Compound & Space group & Method & Density of states within about 0.2 eV of the Fermi level [states/eV per atom] & Spin polarisation near the Fermi level [%] & Largest spin moment on one atom [μB] & observed \\
\hline
PtNi & No. 198 & PBEsol & 1.482 & -63.36 & 0.769 & Ni0.5Pt0.5 (alloy, Fm-3m): ordered moment 0.28 μB (for Ni, magnetic diffuse neutron scattering) \\